Relaxed structures from a DFT study of B on O's site in Nb2O5 (C2/c)

They can include metastable forms and reference structures, such as a clean host or a free molecule. Learned potentials proposed many of the starting structures, and made any amorphous part.

A periodic cell (BNb20O49, charge +5), relaxed in DD-RSH-CAM with forces of up to 0.58 eV/Å left:
70
Lattice="6.3972 -7.3394 0.0298 -7.8231 -2.4465 5.3619 -4.9713 -7.3394 -5.4214" pbc="T T T"
Nb -0.653 -13.542 -4.263
O 1.153 -13.956 -4.079
Nb -3.401 -11.007 -4.118
O -1.686 -14.932 -3.465
O -1.639 -10.153 -3.432
O -4.145 -9.483 -2.868
O -7.036 -9.937 -2.681
O -0.804 -7.538 -2.728
O -0.399 -12.76 -2.317
O -3.274 -6.934 -2.161
O -3.08 -11.905 -2.079
O 3.11 -9.519 -2.067
O 0.428 -10.402 -1.455
Nb -7.882 -8.534 -1.472
O -5.982 -12.725 -1.399
Nb -1.419 -10.954 -1.396
Nb -4.126 -8.537 -1.403
O -5.992 -7.488 -1.437
B -5.972 -6.072 -1.445
Nb -1.495 -6.072 -1.442
O 0.329 -5.457 -1.434
Nb -4.207 -13.327 -1.318
Nb 2.076 -6.088 -1.327
Nb 2.209 -10.737 -1.002
O -8.801 -11.876 -0.817
O -2.424 -9.407 -0.754
O -2.407 -14.331 -0.717
O -2.575 -4.57 -0.734
O 4.052 -7.005 -0.627
O -5.143 -5.411 -0.596
O -4.876 -14.883 -0.182
O -4.96 -9.919 -0.185
O 1.557 -2.725 -0.193
O 1.485 -7.553 -0.142
O -7.84 -14.349 0.041
O -7.812 -9.496 -0.01
O -1.493 -7.058 0.012
O -1.5 -2.243 0.015
O -1.448 -11.912 0.091
O -10.284 -10.147 0.471
O -3.914 -12.479 0.59
O -3.924 -7.625 0.634
O 2.538 -5.204 0.655
O -4.033 -2.742 0.653
Nb -11.173 -8.702 1.138
Nb -8.46 -11.054 1.229
Nb -8.545 -6.1 1.233
O -6.688 -11.606 1.272
Nb -4.911 -10.933 1.289
O -0.35 -9.139 1.322
Nb -2.141 -8.548 1.309
O -6.712 -6.698 1.265
Nb -2.008 -3.69 1.331
Nb 1.368 -8.373 1.447
Nb -4.911 -6.234 1.447
O -0.26 -4.288 1.353
O -9.714 -7.567 1.931
O -3.142 -5.162 1.914
O -3.141 -10.082 1.991
O -5.605 -4.554 2.386
O -5.607 -9.519 2.576
O 0.757 -6.978 2.562
O -8.575 -5.141 2.715
O -2.164 -7.535 2.762
O -4.689 -6.971 3.23
O -4.609 -2.054 3.3
Nb -5.597 -3.688 3.921
Nb -2.779 -10.999 3.961
Nb -2.782 -6.05 3.974
O -7.416 -3.065 4.008

A periodic cell (BNb20O49, charge +4, net moment 1 μB), relaxed in DD-RSH-CAM with forces of up to 0.70 eV/Å left:
70
Lattice="6.3972 -7.3394 0.0298 -7.8231 -2.4465 5.3619 -4.9713 -7.3394 -5.4214" pbc="T T T"
Nb -0.657 -13.556 -4.289
O 1.152 -13.955 -4.062
Nb -3.399 -11.01 -4.107
O -1.686 -14.937 -3.46
O -1.636 -10.148 -3.43
O -4.139 -9.481 -2.867
O -7.021 -9.913 -2.668
O -0.797 -7.534 -2.724
O -0.427 -12.761 -2.33
O -3.271 -6.942 -2.154
O -3.093 -11.901 -2.081
O 3.089 -9.535 -2.068
O 0.423 -10.398 -1.451
Nb -7.893 -8.533 -1.474
B -5.987 -6.07 -1.477
O -6 -12.747 -1.405
Nb -1.426 -10.96 -1.402
Nb -4.125 -8.533 -1.397
O -6.001 -7.483 -1.437
Nb -1.48 -6.064 -1.441
Nb 2.103 -6.037 -1.363
O 0.332 -5.438 -1.434
Nb -4.236 -13.323 -1.314
Nb 2.204 -10.753 -0.995
O -8.8 -11.87 -0.796
O -2.421 -9.411 -0.766
O -2.422 -14.326 -0.714
O -5.144 -5.404 -0.657
O -2.573 -4.578 -0.71
O 4.063 -7.01 -0.632
O -4.881 -14.889 -0.18
O -4.973 -9.907 -0.189
O 1.555 -2.723 -0.182
O 1.505 -7.531 -0.141
O -7.82 -9.49 -0.007
O -1.459 -7.058 0.006
O -1.498 -2.243 0.011
O -7.833 -14.346 0.065
O -1.456 -11.904 0.09
O -10.287 -10.148 0.483
O -3.954 -12.46 0.569
O -3.871 -7.63 0.608
O 2.541 -5.204 0.667
O -4.034 -2.744 0.66
Nb -11.174 -8.699 1.149
Nb -8.46 -11.051 1.231
Nb -8.524 -6.125 1.217
O -6.694 -11.604 1.269
Nb -4.911 -10.93 1.284
O -0.342 -9.143 1.301
Nb -2.14 -8.544 1.306
O -6.801 -6.72 1.276
Nb 1.369 -8.359 1.428
Nb -4.899 -6.214 1.374
O -0.249 -4.287 1.362
Nb -2.004 -3.693 1.355
O -9.739 -7.577 1.947
O -3.144 -10.08 1.983
O -3.072 -5.14 1.963
O -5.597 -4.591 2.414
O -5.606 -9.512 2.566
O 0.755 -6.978 2.562
O -8.587 -5.129 2.714
O -2.142 -7.548 2.763
O -4.636 -6.99 3.313
O -4.61 -2.058 3.303
Nb -2.764 -11.033 3.94
Nb -5.596 -3.692 3.926
Nb -2.832 -6.069 3.973
O -7.407 -3.06 4.008

A periodic cell (BNb20O49, charge +3), relaxed in DD-RSH-CAM with forces of up to 0.40 eV/Å left:
70
Lattice="6.3972 -7.3394 0.0298 -7.8231 -2.4465 5.3619 -4.9713 -7.3394 -5.4214" pbc="T T T"
Nb -0.714 -13.496 -4.093
Nb -3.434 -11.028 -4.102
O -5.322 -6.765 -4.111
Nb -3.548 -6.103 -4.067
O -1.749 -15.033 -3.41
O -1.702 -10.122 -3.441
O -4.193 -9.544 -2.917
O 2.156 -11.999 -2.792
O -7.168 -10.049 -2.685
O -0.759 -12.505 -2.635
O -0.761 -7.595 -2.64
O 3.143 -9.444 -2.072
O -3.228 -7.029 -2.093
O -3.226 -11.912 -2.046
O -6.018 -12.803 -1.37
Nb -1.41 -11.001 -1.388
Nb 2.265 -10.925 -1.4
Nb -4.208 -8.569 -1.447
Nb -7.795 -8.523 -1.429
O -6.01 -7.936 -1.422
Nb -1.468 -6.145 -1.415
O 0.339 -5.533 -1.353
Nb -4.214 -13.35 -1.31
O 0.418 -10.511 -1.288
Nb 2.102 -6.175 -1.276
O -2.449 -14.36 -0.738
O -8.839 -11.902 -0.747
O -2.428 -9.475 -0.733
O 3.968 -7.052 -0.7
O -2.578 -4.629 -0.668
O -4.918 -10.055 -0.201
O 1.498 -2.747 -0.181
O -4.929 -14.92 -0.143
O 1.501 -7.699 -0.117
O -7.874 -14.441 0.03
O -7.86 -9.543 0.028
O -1.477 -11.98 0.08
O -1.471 -7.106 0.06
O -1.646 -2.264 0.05
O -3.953 -7.69 0.541
O -3.946 -12.554 0.622
O -10.356 -10.11 0.567
O 2.455 -5.259 0.653
O -4.261 -3.092 0.785
O -6.749 -6.746 1.232
O -6.718 -11.647 1.328
Nb -8.483 -11.045 1.26
Nb -4.931 -10.97 1.294
Nb -2.144 -8.617 1.284
Nb -8.588 -6.135 1.268
O -0.287 -4.349 1.343
B -4.855 -4.246 1.269
Nb -2.033 -3.775 1.33
O -0.379 -9.21 1.384
Nb 1.357 -8.425 1.515
Nb -4.955 -6.453 1.51
O -3.162 -10.13 1.994
O -9.571 -7.643 1.956
O -3.157 -5.232 2.001
O -5.542 -4.436 2.42
O -5.625 -9.491 2.536
O 0.698 -7.027 2.558
O -2.259 -7.576 2.724
O -8.589 -5.152 2.74
O -4.734 -6.976 3.383
O -4.701 -2.091 3.364
Nb -2.863 -10.988 4.005
Nb -2.84 -6.079 4.012
O -7.45 -3.076 4.046
Nb -5.643 -3.541 4.185

A periodic cell (BNb20O49, charge +2, net moment 1 μB), relaxed in DD-RSH-CAM with forces of up to 0.31 eV/Å left:
70
Lattice="6.3972 -7.3394 0.0298 -7.8231 -2.4465 5.3619 -4.9713 -7.3394 -5.4214" pbc="T T T"
Nb -0.735 -13.471 -4.088
Nb -3.544 -11.041 -4.094
O -5.323 -6.746 -4.096
Nb -3.538 -6.17 -4.051
O -1.729 -14.997 -3.404
O -1.726 -10.096 -3.448
O 2.209 -11.961 -2.774
O -4.2 -9.538 -2.835
O -0.744 -12.457 -2.648
O -7.12 -10.038 -2.61
O -0.73 -7.634 -2.593
O -3.259 -11.924 -2.054
O 3.177 -9.422 -2.069
O -3.236 -7.014 -2.071
Nb -1.58 -10.938 -1.503
Nb -4.238 -13.457 -1.359
O -6.027 -12.803 -1.374
Nb -7.848 -8.522 -1.401
Nb -4.273 -8.504 -1.403
O -6.045 -7.887 -1.422
Nb -1.38 -6.194 -1.434
Nb 2.444 -10.955 -1.345
Nb 2.17 -6.139 -1.291
O 0.369 -5.513 -1.34
O 0.504 -10.942 -0.842
O -2.419 -14.335 -0.693
O -8.817 -11.886 -0.714
O -2.43 -9.462 -0.688
O 3.964 -7.009 -0.685
O -2.508 -4.633 -0.687
O -4.916 -10 -0.152
O -4.893 -14.891 -0.09
O 1.487 -7.641 -0.118
O 1.468 -2.695 -0.117
O -7.861 -14.418 0.027
B 0.253 -11.978 0.043
O -1.494 -2.217 0.038
O -1.116 -12.087 0.149
O -7.85 -9.515 0.069
O -1.465 -7.114 0.075
O -3.823 -12.491 0.633
O -10.334 -10.092 0.637
O -3.993 -7.584 0.588
O 2.451 -5.226 0.666
O -3.923 -2.789 0.672
Nb -8.511 -11.052 1.241
O -6.72 -11.635 1.337
Nb -4.912 -10.978 1.309
Nb -2.098 -8.585 1.308
O -6.742 -6.845 1.349
Nb -8.591 -6.166 1.312
O -0.361 -4.302 1.317
O -0.333 -9.199 1.365
Nb 1.492 -8.594 1.39
Nb -2.163 -3.698 1.365
Nb -4.999 -6.289 1.489
O -3.133 -10.088 1.981
O -9.529 -7.666 2.008
O -3.197 -5.202 1.977
O -5.601 -9.512 2.554
O 0.761 -7.107 2.599
O -5.664 -4.632 2.608
O -8.568 -5.137 2.749
O -2.209 -7.561 2.751
O -4.625 -2.114 3.347
O -4.713 -6.971 3.37
Nb -2.794 -10.945 4.019
Nb -2.835 -6.071 4.004
Nb -5.631 -3.632 4.048
O -1.042 -10.323 4.072

A periodic cell (BNb20O49, charge +1, net moment 2 μB), relaxed in DD-RSH-CAM with forces of up to 0.33 eV/Å left:
70
Lattice="6.3972 -7.3394 0.0298 -7.8231 -2.4465 5.3619 -4.9713 -7.3394 -5.4214" pbc="T T T"
Nb -0.726 -13.485 -4.093
Nb -3.533 -11.041 -4.097
O -5.32 -6.751 -4.079
Nb -3.521 -6.167 -4.039
O -1.727 -10.098 -3.453
O -1.727 -14.996 -3.389
O 2.189 -11.973 -2.752
O -4.197 -9.537 -2.832
O -0.75 -12.464 -2.655
O -7.103 -10.007 -2.604
O -0.728 -7.639 -2.592
O -3.27 -11.929 -2.062
O 3.149 -9.432 -2.059
O -3.238 -7.026 -2.062
Nb -1.591 -10.943 -1.509
O -6.039 -12.818 -1.377
Nb -7.847 -8.513 -1.397
Nb -4.277 -8.505 -1.394
O -6.048 -7.869 -1.399
Nb -1.367 -6.178 -1.439
Nb -4.259 -13.446 -1.34
Nb 2.426 -10.962 -1.328
Nb 2.199 -6.117 -1.326
O 0.371 -5.514 -1.332
O 0.475 -10.923 -0.861
O -2.429 -14.338 -0.674
O -8.821 -11.89 -0.712
O -2.434 -9.468 -0.697
O 3.966 -7.016 -0.691
O -2.503 -4.63 -0.675
O -4.933 -9.997 -0.158
O -4.902 -14.898 -0.083
O 1.493 -7.631 -0.105
O 1.469 -2.696 -0.128
O -7.851 -14.421 0.044
B 0.246 -11.993 -0.002
O -1.484 -2.21 0.033
O -1.129 -12.1 0.127
O -7.853 -9.517 0.069
O -1.451 -7.115 0.068
O -3.881 -12.476 0.605
O -10.338 -10.096 0.634
O -3.947 -7.597 0.576
O 2.45 -5.221 0.675
O -3.92 -2.785 0.682
Nb -8.505 -11.05 1.241
O -6.732 -11.644 1.327
Nb -4.906 -11.001 1.293
Nb -2.117 -8.572 1.299
Nb -8.523 -6.212 1.313
O -0.35 -4.294 1.316
O -0.339 -9.194 1.352
Nb 1.476 -8.582 1.388
O -6.833 -6.841 1.411
Nb -4.934 -6.215 1.426
Nb -2.147 -3.677 1.372
O -3.146 -10.082 1.967
O -9.565 -7.696 2.024
O -3.124 -5.176 2.005
O -5.613 -9.523 2.549
O 0.762 -7.114 2.619
O -5.633 -4.625 2.589
O -8.588 -5.108 2.74
O -2.196 -7.568 2.754
O -4.673 -7.002 3.405
O -4.624 -2.119 3.36
Nb -2.786 -10.969 3.99
Nb -2.865 -6.089 4.006
Nb -5.632 -3.633 4.045
O -1.034 -10.32 4.058

A periodic cell (BNb20O49, net moment 1 μB), relaxed in DD-RSH-CAM with forces of up to 0.15 eV/Å left:
70
Lattice="6.3972 -7.3394 0.0298 -7.8231 -2.4465 5.3619 -4.9713 -7.3394 -5.4214" pbc="T T T"
Nb -0.729 -13.511 -4.13
O -5.344 -6.776 -4.073
Nb -3.53 -11.07 -4.041
Nb -3.533 -6.175 -4.016
O -1.725 -14.999 -3.39
O -1.698 -10.124 -3.414
O -4.189 -9.57 -2.82
O -0.738 -12.454 -2.667
O -7.184 -10.023 -2.687
O -0.754 -7.534 -2.654
O 2.094 -12.056 -2.635
O -3.222 -11.936 -2.056
O 3.135 -9.439 -2.083
O -3.217 -7.07 -2.008
O 0.407 -9.872 -1.881
Nb -1.164 -10.861 -1.541
O -6.007 -12.837 -1.372
Nb -7.818 -8.553 -1.426
O -6.015 -7.952 -1.386
Nb -4.175 -13.386 -1.346
Nb 1.956 -10.918 -1.292
Nb -4.221 -8.606 -1.338
Nb -1.508 -6.082 -1.336
Nb 2.11 -6.112 -1.318
O 0.315 -5.504 -1.322
O -2.417 -14.355 -0.679
O -8.826 -11.916 -0.726
O -2.313 -9.53 -0.692
O 3.949 -7.03 -0.659
O -2.549 -4.626 -0.634
O -4.83 -10.011 -0.107
O 1.471 -7.606 -0.072
B -6.161 -4.784 -0.118
O 1.488 -2.721 -0.072
O -4.909 -14.919 -0.037
O -7.854 -14.438 0.045
O -7.869 -9.529 0.043
O -1.543 -2.236 0.047
O -1.074 -12.112 0.08
O -1.453 -7.11 0.106
O -3.859 -12.523 0.615
O -10.343 -10.116 0.645
O -3.934 -7.618 0.619
O -4.069 -2.827 0.618
O 2.436 -5.235 0.684
O -6.686 -11.591 1.136
Nb -8.51 -11.02 1.301
Nb -2.125 -8.604 1.314
Nb -8.564 -6.262 1.331
O -0.374 -4.313 1.338
Nb -2.175 -3.736 1.291
Nb -4.919 -11.066 1.364
O -0.338 -9.235 1.351
Nb 1.442 -8.572 1.416
O -6.847 -6.872 1.413
Nb -4.939 -6.262 1.482
O -3.13 -10.088 2.006
O -9.625 -7.683 2.045
O -3.147 -5.218 2.015
O -5.641 -9.527 2.564
O 0.763 -7.118 2.636
O -5.652 -4.661 2.593
O -8.579 -5.141 2.724
O -2.188 -7.583 2.763
O -4.688 -7.029 3.411
O -4.664 -2.138 3.359
Nb -2.892 -11.02 3.981
Nb -2.832 -6.072 4.02
O -7.474 -3.076 4.033
Nb -5.668 -3.657 4.054

A periodic cell (BNb20O49, charge -1), relaxed in DD-RSH-CAM with forces of up to 0.17 eV/Å left:
70
Lattice="6.3972 -7.3394 0.0298 -7.8231 -2.4465 5.3619 -4.9713 -7.3394 -5.4214" pbc="T T T"
Nb -0.724 -13.514 -4.155
O -5.347 -6.782 -4.074
Nb -3.518 -11.059 -4.035
Nb -3.533 -6.168 -4.002
O -1.723 -14.987 -3.389
O -1.683 -10.124 -3.4
O -4.179 -9.573 -2.809
O -0.747 -12.455 -2.682
O -7.158 -9.998 -2.667
O -0.742 -7.546 -2.668
O 2.105 -12.104 -2.612
O -3.234 -11.941 -2.052
O 3.171 -9.42 -2.083
O -3.206 -7.093 -2.003
O 0.4 -9.873 -1.769
Nb -1.138 -10.887 -1.535
O -6.025 -12.849 -1.385
Nb -7.815 -8.539 -1.425
O -6.015 -7.943 -1.383
Nb -4.199 -13.38 -1.343
Nb -4.221 -8.624 -1.308
Nb -1.503 -6.081 -1.34
Nb 2.113 -6.084 -1.34
O 0.316 -5.491 -1.335
Nb 1.905 -11.026 -1.21
O -2.427 -14.351 -0.677
O -8.835 -11.921 -0.746
O -2.327 -9.544 -0.674
O 3.948 -7.022 -0.66
O -2.503 -4.631 -0.624
O -4.852 -10.016 -0.086
O 1.47 -7.574 -0.066
B -6.174 -4.899 -0.09
O 1.491 -2.708 -0.073
O -4.918 -14.92 -0.028
O -7.851 -14.431 0.037
O -7.863 -9.526 0.04
O -1.09 -12.124 0.096
O -1.435 -7.124 0.1
O -1.515 -2.22 0.054
O -3.897 -12.53 0.62
O -10.346 -10.12 0.633
O -3.934 -7.603 0.595
O -4.027 -2.773 0.647
O 2.438 -5.218 0.681
O -6.711 -11.617 1.164
Nb -8.527 -11.015 1.278
O -0.337 -9.237 1.348
Nb -2.124 -8.612 1.291
Nb -8.555 -6.274 1.324
O -0.351 -4.306 1.341
Nb -2.147 -3.704 1.3
Nb -4.936 -11.091 1.393
Nb 1.443 -8.561 1.405
O -6.859 -6.858 1.39
Nb -4.92 -6.167 1.394
O -3.14 -10.082 1.995
O -9.628 -7.708 2.048
O -3.123 -5.168 1.991
O -5.658 -9.53 2.568
O 0.758 -7.117 2.644
O -5.639 -4.643 2.561
O -2.201 -7.576 2.741
O -8.568 -5.138 2.719
O -4.681 -7.025 3.397
O -4.663 -2.129 3.37
Nb -2.925 -11.043 3.953
Nb -2.868 -6.09 3.988
Nb -5.687 -3.642 4.04
O -7.472 -3.075 4.002

A periodic cell (BNb20O49, charge -1), relaxed in DD-RSH-CAM with forces of up to 0.14 eV/Å left:
70
Lattice="6.3972 -7.3394 0.0298 -7.8231 -2.4465 5.3619 -4.9713 -7.3394 -5.4214" pbc="T T T"
Nb -0.73 -13.515 -4.137
O -5.35 -6.788 -4.088
Nb -3.533 -11.063 -4.03
Nb -3.543 -6.163 -4.008
O -1.722 -15.001 -3.389
O -1.693 -10.131 -3.398
O -4.182 -9.572 -2.811
O -0.737 -12.464 -2.666
O 2.122 -12.076 -2.699
O -7.172 -10.024 -2.681
O -0.741 -7.537 -2.668
O -3.243 -11.949 -2.055
O 3.208 -9.379 -2.104
O -3.206 -7.079 -2.017
O 0.356 -9.831 -1.753
Nb -1.15 -10.882 -1.523
O -6.019 -12.844 -1.38
Nb -7.815 -8.551 -1.43
O -6.016 -7.952 -1.388
Nb -4.192 -13.393 -1.346
Nb 1.943 -10.948 -1.323
Nb -4.213 -8.614 -1.313
Nb -1.506 -6.087 -1.344
Nb 2.108 -6.097 -1.321
O 0.319 -5.494 -1.327
O -2.411 -14.351 -0.676
O -8.821 -11.924 -0.733
O -2.339 -9.533 -0.674
O 3.946 -7.017 -0.654
O -2.523 -4.648 -0.636
O -4.852 -10.011 -0.097
O 1.472 -7.588 -0.064
O 1.487 -2.711 -0.064
O -4.909 -14.928 -0.048
O -7.853 -14.436 0.045
O -7.859 -9.535 0.038
B -6.159 -4.843 -0.05
O -1.529 -2.229 0.047
O -1.084 -12.092 0.12
O -1.418 -7.119 0.099
O -3.876 -12.529 0.621
O -10.336 -10.119 0.642
O -3.904 -7.62 0.582
O -4.044 -2.797 0.631
O 2.434 -5.225 0.69
O -6.702 -11.614 1.179
Nb -8.529 -11.02 1.288
Nb -2.128 -8.604 1.291
Nb -8.561 -6.264 1.329
O -0.376 -4.305 1.336
Nb -2.181 -3.721 1.28
Nb -4.929 -11.077 1.379
O -0.338 -9.238 1.351
Nb 1.445 -8.584 1.404
O -6.855 -6.885 1.408
Nb -4.947 -6.229 1.439
O -3.129 -10.079 1.994
O -9.608 -7.696 2.034
O -3.152 -5.204 1.993
O -5.652 -9.523 2.567
O 0.764 -7.126 2.642
O -5.656 -4.653 2.592
O -2.205 -7.575 2.75
O -8.561 -5.145 2.726
O -4.701 -7.02 3.418
O -4.656 -2.135 3.363
Nb -2.911 -11.023 3.965
Nb -2.855 -6.086 4.007
Nb -5.683 -3.648 4.049
O -7.47 -3.062 4.01

A periodic cell (BNb20O49, charge -2, net moment 1 μB), relaxed in DD-RSH-CAM with forces of up to 0.11 eV/Å left:
70
Lattice="6.3972 -7.3394 0.0298 -7.8231 -2.4465 5.3619 -4.9713 -7.3394 -5.4214" pbc="T T T"
Nb -0.738 -13.479 -4.057
O -5.324 -6.771 -4.063
Nb -3.53 -6.152 -4.054
Nb -3.599 -11.017 -4.002
O -1.741 -14.993 -3.376
O -1.722 -10.105 -3.388
O 2.159 -11.92 -2.975
O -4.186 -9.517 -2.756
O -7.221 -10.051 -2.697
O -0.753 -12.499 -2.587
O -0.751 -7.571 -2.619
O -3.237 -6.983 -2.057
O -3.247 -11.905 -2.029
O 3.261 -9.356 -2.04
Nb 2.036 -10.853 -1.552
Nb -1.512 -10.986 -1.374
O 0.265 -10.286 -1.409
Nb -7.863 -8.577 -1.437
O -6.082 -7.97 -1.422
Nb -1.441 -6.05 -1.393
Nb -4.228 -13.466 -1.328
O -6.019 -12.847 -1.323
Nb -4.254 -8.447 -1.293
Nb 2.162 -6.096 -1.279
O 0.362 -5.459 -1.344
O -2.46 -14.365 -0.703
O -8.804 -11.923 -0.69
O -2.431 -9.468 -0.703
O -2.454 -4.559 -0.748
O 3.975 -7.019 -0.625
O -4.906 -14.988 -0.175
B -4.744 -5.166 -0.242
O -4.937 -10.021 -0.137
O 1.47 -7.587 -0.099
O 1.465 -2.698 -0.056
O -7.871 -9.56 0.036
O -7.824 -14.42 0.139
O -1.469 -11.985 0.09
O -1.462 -7.063 0.072
O -1.446 -2.198 0.09
O -3.974 -12.536 0.648
O -10.333 -10.128 0.648
O -3.959 -2.712 0.619
O -3.876 -7.806 0.655
O 2.423 -5.206 0.753
Nb -8.55 -11.054 1.309
Nb -4.906 -11.001 1.337
O -0.336 -9.212 1.313
Nb -2.151 -8.574 1.321
O -6.822 -6.81 1.305
Nb -8.526 -6.161 1.288
O -0.41 -4.275 1.336
Nb -2.282 -3.749 1.269
O -6.72 -11.614 1.379
Nb 1.438 -8.593 1.375
Nb -4.944 -6.238 1.439
O -3.115 -10.104 1.973
O -9.572 -7.674 1.964
O -3.065 -5.262 2.103
O -5.597 -9.481 2.575
O 0.748 -7.071 2.592
O -5.614 -4.691 2.633
O -2.156 -7.615 2.815
O -8.541 -5.14 2.752
O -4.681 -2.125 3.34
O -4.603 -7.065 3.543
Nb -2.862 -10.999 4.029
O -1.036 -10.373 4.032
Nb -2.856 -6.108 4.066
Nb -5.665 -3.659 4.058

A periodic cell (BNb20O49, charge -3), relaxed in DD-RSH-CAM with forces of up to 0.14 eV/Å left:
70
Lattice="6.3972 -7.3394 0.0298 -7.8231 -2.4465 5.3619 -4.9713 -7.3394 -5.4214" pbc="T T T"
Nb -0.772 -13.463 -4.042
Nb -3.736 -11.088 -4.011
O -5.336 -6.782 -4.046
Nb -3.558 -6.154 -4.019
O -1.766 -14.971 -3.357
O -1.704 -10.096 -3.381
O 2.158 -11.965 -2.89
O -4.222 -9.556 -2.782
O -7.31 -10.106 -2.718
O -0.75 -12.493 -2.569
O -0.698 -7.586 -2.637
O -3.269 -11.91 -2.053
O 3.226 -9.369 -2.059
O -3.227 -7.009 -2.049
Nb -7.805 -8.763 -1.575
Nb 2.013 -10.809 -1.522
Nb -1.529 -10.956 -1.406
O 0.232 -10.265 -1.413
O -6.044 -7.95 -1.427
Nb -1.358 -6.104 -1.435
O 0.436 -5.469 -1.395
Nb -4.141 -13.496 -1.277
Nb -4.259 -8.479 -1.326
Nb 2.211 -6.093 -1.298
O -5.989 -12.86 -1.232
O -2.164 -4.52 -0.881
O -2.478 -14.349 -0.692
O -8.815 -11.943 -0.661
O -2.457 -9.459 -0.71
O 3.966 -7.049 -0.63
O -4.94 -10.036 -0.156
O -4.93 -15.002 -0.136
O 1.422 -7.549 -0.095
O -7.873 -9.589 0.006
B -4.358 -4.855 0.017
O 1.42 -2.712 -0.038
O -1.495 -11.966 0.057
O -1.454 -7.053 0.082
O -1.523 -2.235 0.076
O -7.835 -14.46 0.161
O 2.387 -9.923 0.645
O -3.897 -7.762 0.634
O -3.952 -12.54 0.665
O -10.344 -10.133 0.676
O 2.422 -5.235 0.75
Nb -2.523 -3.887 1.04
Nb -8.549 -11.086 1.284
Nb -4.912 -11.006 1.328
O -0.395 -9.204 1.302
Nb -2.204 -8.541 1.312
O -6.708 -6.717 1.26
Nb -8.473 -6.178 1.255
O -0.46 -4.359 1.285
O -6.716 -11.644 1.358
Nb 1.35 -8.522 1.391
Nb -4.847 -6.093 1.477
O -9.516 -7.676 1.93
O -3.138 -10.107 1.971
O -3.06 -5.306 2.251
O -5.589 -9.503 2.556
O 0.701 -7.045 2.602
O -8.538 -5.139 2.714
O -5.626 -4.65 2.681
O -2.155 -7.626 2.835
O -4.756 -2.101 3.364
O -4.599 -7.056 3.513
Nb -2.873 -11.026 4.028
O -1.074 -10.373 4.073
Nb -2.784 -6.095 4.106
Nb -5.699 -3.648 4.126

A periodic cell (BNb20O49, charge +3), relaxed in DD-RSH-CAM with forces of up to 0.12 eV/Å left:
70
Lattice="6.3972 -7.3394 0.0298 -7.8231 -2.4465 5.3619 -4.9713 -7.3394 -5.4214" pbc="T T T"
Nb -0.756 -13.602 -4.312
O -5.347 -6.777 -4.101
Nb -3.567 -11.049 -3.995
Nb -3.565 -6.138 -4.045
O -1.673 -15.028 -3.388
O -1.634 -10.12 -3.322
O -4.227 -9.443 -2.781
O 2.163 -11.953 -2.746
O -7.074 -10.053 -2.709
O -0.77 -7.592 -2.58
O -0.642 -12.626 -2.549
O -3.143 -11.874 -2.053
O 3.212 -9.407 -2.118
O -3.262 -6.924 -2.088
Nb -1.436 -10.766 -1.535
Nb -7.651 -8.597 -1.478
Nb 2.265 -10.793 -1.406
Nb -4.573 -8.452 -1.353
Nb -1.615 -6.162 -1.399
Nb -4.082 -13.466 -1.333
B -0.462 -13.201 -1.338
O -5.926 -12.752 -1.281
O 0.399 -10.371 -1.301
O -6.223 -7.1 -1.271
O 0.256 -5.524 -1.327
Nb 1.925 -6.264 -1.189
O -2.453 -14.341 -0.68
O -8.771 -11.883 -0.685
O -2.384 -9.541 -0.582
O 4.012 -7.067 -0.624
O -2.67 -4.629 -0.646
O -0.941 -12.405 -0.321
O -4.91 -14.853 -0.069
O -5.04 -9.916 -0.122
O 1.474 -7.718 -0.054
O 1.545 -2.695 -0.03
O -1.496 -2.294 -0.032
O -7.821 -14.406 0.111
O -7.793 -9.449 0.094
O -1.529 -7.086 0.115
O -3.754 -12.414 0.61
O -10.307 -10.054 0.624
O -4.043 -7.571 0.65
O -4.016 -2.875 0.647
O 2.437 -5.258 0.707
Nb -8.461 -10.921 1.247
O -6.708 -11.599 1.328
Nb -4.894 -10.954 1.307
Nb -2.161 -8.53 1.343
Nb -8.54 -6.195 1.252
O -0.346 -4.314 1.322
Nb -2.199 -3.758 1.286
O -0.372 -9.199 1.429
O -6.694 -6.779 1.443
Nb 1.42 -8.702 1.507
Nb -4.94 -6.385 1.854
O -3.164 -10.026 2.024
O -9.522 -7.585 1.99
O -3.179 -5.247 2.083
O -5.656 -9.54 2.615
O 0.801 -7.1 2.606
O -8.486 -5.043 2.639
O -5.613 -4.638 2.584
O -2.212 -7.526 2.818
O -4.588 -2.174 3.325
O -4.73 -7.1 3.487
Nb -2.719 -11.024 3.955
Nb -2.668 -6.022 4.105
Nb -5.583 -3.672 4.103
O -7.382 -3.022 4.079
